Computed values

| formula | space group | system | functional | remark | volume per atom [Å³/atom] | measured |
|---|---|---|---|---|---|---|
| TeSe2 | C2/m | - | rev-vdW-DF2 | doubtful: it relaxed to a cell whose proportions differ from the given one's by over 8% | 27.8 | - |
| Sc4Mo4Sn3Ge | I4mm | - | HSE12s+SOC | - | 19.4 | - |
| SrPb4Se5 | Immm | - | GGA-PBEsol | - | 28.7 | - |
| SnGe | P-3m1 | - | r²SCAN | - | 29.0 | - |
| Au3Pt | I4/mmm | - | HSE | - | 16.9 | - |
| HfSiC2 | Pmc2_1 | -2.4% biaxial strain parallel to (001) | AM05 | - | 12.4 | - |
| LiNbO2 | P63/mmc | - | PET-OMat-S+D3(BJ) (machine-learned potential) | - | 9.5 | volume 9.66 Å³/atom (diffraction) |
| MoWO5 | Amm2 | - | GGA-PBEsol | - | 13.0 | - |